Formula & Space group & Case & experiment & Functional & Remark & Result \\
\hline
zinc-blende aluminium arsenide & F$\bar{4}$3m, #216 & pressure: 1 GPa & AlAs (F-43m) at ambient pressure: thermal conductivity 0.8 W/(cm K) (300 K) & PET-OMat-S (machine-learned potential) & - & average lattice thermal conductivity at 300 K 74.33 W/(m·K); κ$_{l}$,avg (300 K, no isotope scattering) 74.33 W/(m·K) \\
cubic BAs & F-43m & at 12 GPa & BAs (F-43m) at ambient pressure: thermal conductivity 1160 W/(m K) (295 K, time-domain thermoreflectance) & PET-OMat-S (machine-learned potential) & - & average lattice thermal conductivity at 300 K 1070 W/(m·K); κ$_{l}$,avg (300 K, no isotope scattering) 1191 W/(m·K) \\
zinc-blende ZnS & F$\bar{4}$3m, #216 & ε$_{biax}$ = +3% in the (001) plane & unstrained ZnS (F-43m): thermal conductivity 27 W/(m K) (m-ZnS grade); unstrained ZnS (cubic, F-43m): thermal conductivity 0.27 W/(cm K), or 27 W/(m K) (300 K); unstrained ZnS (zincblende, F-43m): thermal conductivity 0.26 W/(cm K) (300 K) & PET-OMat-S (machine-learned potential) & - & average lattice thermal conductivity at 300 K 23.59 W/(m·K); κ$_{L}$ (⊥ c, 300 K) 23.40 W/(m·K); c-axis lattice thermal conductivity at 300 K 23.96 W/(m·K); κ$_{l}$,avg (300 K, no isotope scattering) 24.95 W/(m·K) \\
cubic ordered Al$_{0.25}$Ga$_{0.75}$P & P$\bar{4}$3m, #215 & - & - & PBEsol & - & average lattice thermal conductivity at 300 K 54.91 W/(m·K); κ$_{l}$,avg (300 K, no isotope scattering) 56.94 W/(m·K) \\
6H-carborundum & P6$_{3}$mc, #186 & input structure: variant 1 in space group P63mc & thermal conductivity 4.9 W/(cm K) (6H, 298 K), thermal conductivity 273 W/(m K) (6H, single crystal, along c, 300 K, semi-insulating) & PBEsol & doubtful: the k-mesh, or the interpolation on it, may be too coarse & average lattice thermal conductivity at 300 K 362.9 W/(m·K); c-axis lattice thermal conductivity at 300 K 265.4 W/(m·K); κ$_{l}$,avg (300 K, no isotope scattering) 408.7 W/(m·K) \\
calcite-type scandium orthoborate & - & - & thermal conductivity 23 W/(m K) (along c, 300 K, absolute steady-state longitudinal heat flow) & PET-MAD-S 1.6 (machine-learned potential) & - & average lattice thermal conductivity at 300 K 15.97 W/(m·K); κ$_{L}$ (⊥ c, 300 K) 15.70 W/(m·K); c-axis lattice thermal conductivity at 300 K 16.50 W/(m·K); κ$_{l}$,avg (300 K, no isotope scattering) 16.13 W/(m·K) \\
wurtzite AlN & P63mc & +1.5% uniaxial strain along [1-100] & unstrained AlN (P63mc): thermal conductivity 180 W/(m K) (substrate ceramic); unstrained AlN (hexagonal, P63mc): thermal conductivity 285 W/(m K); unstrained AlN (wurtzite, P63mc): thermal conductivity 180 W/(m K) (ceramic) & PET-MAD-S 1.6 (machine-learned potential) & - & average lattice thermal conductivity at 300 K 261.6 W/(m·K); κ$_{L}$ (⊥ c, 300 K) 262.9 W/(m·K); c-axis lattice thermal conductivity at 300 K 259.0 W/(m·K); κ$_{l}$,avg (300 K, no isotope scattering) 261.9 W/(m·K) \\
zincite (zinc monoxide) & - & - & thermal conductivity 60 W/(m K) (wurtzite, 300 K), thermal conductivity 60 W/(m K) (wurtzite, in the basal plane), thermal conductivity 54 W/(m K) (single crystal, along c, 300 K) & PET-OMat-S+D3(BJ) (machine-learned potential) & - & average lattice thermal conductivity at 300 K 47.09 W/(m·K); κ$_{L}$ (⊥ c, 300 K) 43.44 W/(m·K); c-axis lattice thermal conductivity at 300 K 54.41 W/(m·K); κ$_{l}$,avg (300 K, no isotope scattering) 52.40 W/(m·K) \\
antifluorite Li2S & Fm-3m & - & - & PET-MAD-S 1.6 (machine-learned potential) & - & average lattice thermal conductivity at 300 K 14.14 W/(m·K); κ$_{l}$,avg (300 K, no isotope scattering) 14.83 W/(m·K) \\
zinc-blende cadmium(II) telluride & - & - & thermal conductivity 7.5 W/(m K) (300 K) & PBEsol & - & average lattice thermal conductivity at 300 K 6.329 W/(m·K); κ$_{l}$,avg (300 K, no isotope scattering) 6.483 W/(m·K) \\
zinc-blende beryllium telluride & - & ε$_{biax}$ = +2.4% in the (110) plane & - & PET-MAD-S 1.6 (machine-learned potential) & - & average lattice thermal conductivity at 300 K 53.87 W/(m·K); κ$_{l}$,avg (300 K, no isotope scattering) 76.02 W/(m·K) \\
wurtzite cadmium monosulfide & P6$_{3}$mc, #186 & pressure: 4 GPa & CdS (P63mc) at ambient pressure: thermal conductivity 20 W/(m K) (300 K, approximate); CdS (greenockite, P63mc) at ambient pressure: thermal conductivity 14 W/(m K) (in the basal plane); CdS (wurtzite, P63mc) at ambient pressure: thermal conductivity 0.2 W/(cm K) (along c) & PET-OMat-S (machine-learned potential) & - & average lattice thermal conductivity at 300 K 9.993 W/(m·K); κ$_{L}$ (⊥ c, 300 K) 9.406 W/(m·K); c-axis lattice thermal conductivity at 300 K 11.17 W/(m·K); κ$_{l}$,avg (300 K, no isotope scattering) 10.44 W/(m·K) \\
cubic perovskite barium lithium fluoride & - & uniaxial strain ε = +1% along [001] & - & PET-OMat-S (machine-learned potential) & - & average lattice thermal conductivity at 300 K 2.025 W/(m·K); κ$_{L}$ (⊥ c, 300 K) 2.127 W/(m·K); c-axis lattice thermal conductivity at 300 K 1.821 W/(m·K); κ$_{l}$,avg (300 K, no isotope scattering) 2.033 W/(m·K) \\
rhombohedral ordered GaSe$_{0.5}$S$_{0.5}$ & R3m, #160 & - & - & PET-OMAD-S+D3(BJ) (machine-learned potential) & - & average lattice thermal conductivity at 300 K 15.02 W/(m·K); κ$_{L}$ (⊥ c, 300 K) 20.98 W/(m·K); c-axis lattice thermal conductivity at 300 K 3.075 W/(m·K); κ$_{l}$,avg (300 K, no isotope scattering) 15.79 W/(m·K) \\
AlGaP2 & P-4m2 & - & - & PET-OMat-S (machine-learned potential) & - & average lattice thermal conductivity at 300 K 42.81 W/(m·K); κ$_{L}$ (⊥ c, 300 K) 47.02 W/(m·K); c-axis lattice thermal conductivity at 300 K 34.41 W/(m·K); κ$_{l}$,avg (300 K, no isotope scattering) 43.97 W/(m·K) \\
zircon-type hafnium(IV) silicate & - & - & thermal conductivity 13.3 W/(m K) (polycrystal, 97.6% dense, 303 K, laser flash and hot disk), thermal conductivity 11 W/(m K) (polycrystal, 295 K) & PBEsol & - & average lattice thermal conductivity at 300 K 19.08 W/(m·K); κ$_{L}$ (⊥ c, 300 K) 18.47 W/(m·K); c-axis lattice thermal conductivity at 300 K 20.29 W/(m·K); κ$_{l}$,avg (300 K, no isotope scattering) 19.20 W/(m·K) \\
TiSiC2 & P3m1 & +2% uniaxial strain along [0001] & - & PET-OMAD-S (machine-learned potential) & - & average lattice thermal conductivity at 300 K 90.55 W/(m·K); κ$_{L}$ (⊥ c, 300 K) 108.1 W/(m·K); c-axis lattice thermal conductivity at 300 K 55.41 W/(m·K); κ$_{l}$,avg (300 K, no isotope scattering) 99.06 W/(m·K) \\
rhombohedral ordered Ge$_{0.5}$Si$_{0.5}$C & R3m, #160 & ε$_{biax}$ = +2% in the (0001) plane & - & PET-OMAD-S+D3(BJ) (machine-learned potential) & - & average lattice thermal conductivity at 300 K 153.4 W/(m·K); κ$_{L}$ (⊥ c, 300 K) 174.9 W/(m·K); c-axis lattice thermal conductivity at 300 K 110.5 W/(m·K); κ$_{l}$,avg (300 K, no isotope scattering) 202.2 W/(m·K) \\
zinc-blende GaP & F-43m & +0.8% biaxial strain in the (001) plane & unstrained GaP (F-43m): thermal conductivity 100 W/(m K) (300 K), thermal conductivity 1.11 W/(cm K), or 111 W/(m K) (275 K), thermal conductivity 110 W/(m K) (300 K) & PET-OMAD-S (machine-learned potential) & - & average lattice thermal conductivity at 300 K 96.67 W/(m·K); κ$_{L}$ (⊥ c, 300 K) 97.50 W/(m·K); c-axis lattice thermal conductivity at 300 K 95.00 W/(m·K); κ$_{l}$,avg (300 K, no isotope scattering) 107.2 W/(m·K) \\
tetragonal GaBAs$_{2}$ & P$\bar{4}$m2, #115 & - & - & PBEsol & doubtful & average lattice thermal conductivity at 300 K 50.47 W/(m·K); κ$_{L}$ (⊥ c, 300 K) 55.76 W/(m·K); c-axis lattice thermal conductivity at 300 K 39.88 W/(m·K); κ$_{l}$,avg (300 K, no isotope scattering) 53.01 W/(m·K) \\
zinc-blende InP & F-43m & - & thermal conductivity 68 W/(m K) (300 K, handbook value) & PBEsol & - & average lattice thermal conductivity at 300 K 62.07 W/(m·K); κ$_{l}$,avg (300 K, no isotope scattering) 62.71 W/(m·K) \\
cubic NiTiSi & F$\bar{4}$3m, #216 & - & - & PET-OMat-S (machine-learned potential) & doubtful & average lattice thermal conductivity at 300 K 31.44 W/(m·K); κ$_{l}$,avg (300 K, no isotope scattering) 35.74 W/(m·K) \\
delafossite copper(I) gallium oxide & R$\bar{3}$m, #166 & ε$_{biax}$ = +2% in the (0001) plane & - & PET-OMAD-S (machine-learned potential) & - & average lattice thermal conductivity at 300 K 12.32 W/(m·K); κ$_{L}$ (⊥ c, 300 K) 9.055 W/(m·K); c-axis lattice thermal conductivity at 300 K 18.84 W/(m·K); κ$_{l}$,avg (300 K, no isotope scattering) 12.46 W/(m·K) \\
β-cristobalite silicon(IV) oxide & I$\bar{4}$2d, #122 & ε$_{biax}$ = +1% in the (001) plane & unstrained SiO2 (amorphous, fused silica): thermal conductivity 1.4 W/(m K) (bulk); unstrained SiO2 (quartz, P3121): thermal conductivity 13 W/(m K) (single crystal, along c, approximate value); unstrained SiO2 (α): thermal conductivity 6.8 W/(m K) (in the basal plane, 300 K) & PET-OMAD-S+D3(BJ) (machine-learned potential) & - & average lattice thermal conductivity at 300 K 13.25 W/(m·K); κ$_{L}$ (⊥ c, 300 K) 14.00 W/(m·K); c-axis lattice thermal conductivity at 300 K 11.77 W/(m·K); κ$_{l}$,avg (300 K, no isotope scattering) 13.28 W/(m·K) \\
rock-salt lead monoselenide & Fm$\bar{3}$m, #225 & - & thermal conductivity 0.017 W/(cm K) (298 K, lattice part) & PBEsol & - & average lattice thermal conductivity at 300 K 2.024 W/(m·K); κ$_{l}$,avg (300 K, no isotope scattering) 2.035 W/(m·K) \\
zinc-blende cadmium(II) selenide & - & - & CdSe (hexagonal, P63mc): thermal conductivity 0.09 W/(cm K), or 9 W/(m K) & PET-MAD-S 1.6+D3(BJ) (machine-learned potential) & - & average lattice thermal conductivity at 300 K 8.696 W/(m·K); κ$_{l}$,avg (300 K, no isotope scattering) 9.002 W/(m·K) \\
diamond (carbon) & - & ε$_{biax}$ = -2% in the (001) plane & unstrained C (Fd-3m): thermal conductivity 2400 W/(m K) (single crystal, 295 K), thermal conductivity 2200 W/(m K) (300 K); unstrained C (diamond, Fd-3m): thermal conductivity 2000 W/(m K) (293 K) & PET-OMAD-S+D3(BJ) (machine-learned potential) & - & average lattice thermal conductivity at 300 K 2463 W/(m·K); κ$_{L}$ (⊥ c, 300 K) 2450 W/(m·K); c-axis lattice thermal conductivity at 300 K 2488 W/(m·K); κ$_{l}$,avg (300 K, no isotope scattering) 3216 W/(m·K) \\
tetragonal ordered Ga$_{0.5}$Al$_{0.5}$Sb & P$\bar{4}$m2, #115 & ε$_{biax}$ = +0.75% in the (001) plane & - & PET-OMat-S+D3(BJ) (machine-learned potential) & - & average lattice thermal conductivity at 300 K 31.76 W/(m·K); κ$_{L}$ (⊥ c, 300 K) 32.40 W/(m·K); c-axis lattice thermal conductivity at 300 K 30.47 W/(m·K); κ$_{l}$,avg (300 K, no isotope scattering) 32.41 W/(m·K) \\
sinoite (disilicon dinitride oxide) & - & uniaxial strain ε = +1% along [010] & - & PET-OMat-S (machine-learned potential) & - & average lattice thermal conductivity at 300 K 68.63 W/(m·K); κ$_{l}$,avg (300 K, no isotope scattering) 69.67 W/(m·K) \\
rutile magnesium difluoride & P4$_{2}$/mnm, #136 & - & thermal conductivity 14.6 W/(m K) (polycrystal, Irtran 1), thermal conductivity 21 W/(m K) (single crystal, in the basal plane), thermal conductivity 30 W/(m K) (single crystal, along c) & PET-OMat-S (machine-learned potential) & - & average lattice thermal conductivity at 300 K 17.82 W/(m·K); κ$_{L}$ (⊥ c, 300 K) 14.77 W/(m·K); c-axis lattice thermal conductivity at 300 K 23.91 W/(m·K); κ$_{l}$,avg (300 K, no isotope scattering) 18.07 W/(m·K) \\
InAl2PAs2 & I-4m2 & +0.75% biaxial strain in the (001) plane & - & PET-OMat-S (machine-learned potential) & - & average lattice thermal conductivity at 300 K 17.74 W/(m·K); κ$_{L}$ (⊥ c, 300 K) 20.84 W/(m·K); κ$_{l}$,avg (300 K, no isotope scattering) 17.76 W/(m·K) \\
B2PN & Pmc21 & - & - & PET-OMAD-S (machine-learned potential) & - & average lattice thermal conductivity at 300 K 110.4 W/(m·K); κ$_{l}$,avg (300 K, no isotope scattering) 117.7 W/(m·K) \\